formula & symmetry & system & functional & remark & result & lab value \\
\hline
orthorhombic Cu$_3$AsSe$_4$ & Pmn2$_1$ & - & vdW-DF3-opt2 & doubtful: it includes the strain energy of another functional's geometry & ΔE$_f$ -0.09 eV atom⁻¹ & Cu3AsSe4 (I-42m): formation enthalpy = -150 kJ/mol (at 298 K, by electromotive force measurements) \\
monoclinic Sc$_2$Ba$_2$O$_5$ & C2/m & - & r2SCAN & - & calculated minimum direct band gap 4.327 eV & - \\
triclinic Ti$_2$ZnMg$_3$Si$_2$O$_{12}$ & P1 & - & LAK & - & electron band mass 3.76 m_0 & - \\
rhombohedral Nb$_2$Ti$_2$C$_3$ & R$\bar{3}$m & - & PBEsol & - & density of states N(E) averaged over approximately E$_F$ ± 0.2 eV 0.462 states/eV per atom & - \\
rhombohedral Mg$_4$HgSe$_2$Te$_3$ & R3m & under uniaxial strain of -0.8% in the [11$\bar{2}$0] direction & HSE06 & - & electron band mass 0.16 m_0 & - \\
orthorhombic FeTaN$_4$ & P2$_1$2$_1$2 & - & HSE06 & - & average volume per atom 8.9 Å3/atom & - \\
orthorhombic Ta$_2$NaKO$_6$ & Amm2 & - & r2SCAN+rVV10 & - & calculated E$_g$ 2.68 eV & - \\
rhombohedral Ge$_2$S$_3$H$_2$ & R$\bar{3}$ & +1.5% biaxial (0001) strain at constant perpendicular cell length & r2SCAN+D3(BJ) & - & strain energy E$_s$ 0.526 meV per atom; direction-averaged in-plane stress σ$_{ip}$ (positive for tension) 0.396 GPa & - \\
tetragonal ZnCo$_2$Gd$_3$ & P4/mmm & cell parameters taken from Lu$_3$Co$_2$Zn & PBEsol & - & polycrystalline shear wave velocity 1.884 km/s; Debye characteristic temperature from elastic data 241.9 K & - \\
Pb2ZrTiO6 & Pmm2 & +1.5% biaxial strain in the (001) plane & MACE-MPA-0 (machine-learned potential) & - & strain energy E$_s$ 1.129 meV per atom; direction-averaged in-plane stress σ$_{ip}$ (positive for tension) 0.818 GPa & - \\
monoclinic TiZr$_2$S$_4$Se$_2$ & Cm & - & r2SCAN+D3(BJ) & - & ΔE$_f$ -1.66 eV atom⁻¹ & - \\
tetragonal CoVGe$_2$ & P4/nmm & - & r2SCAN & - & average volume per atom 13.4 Å3/atom & - \\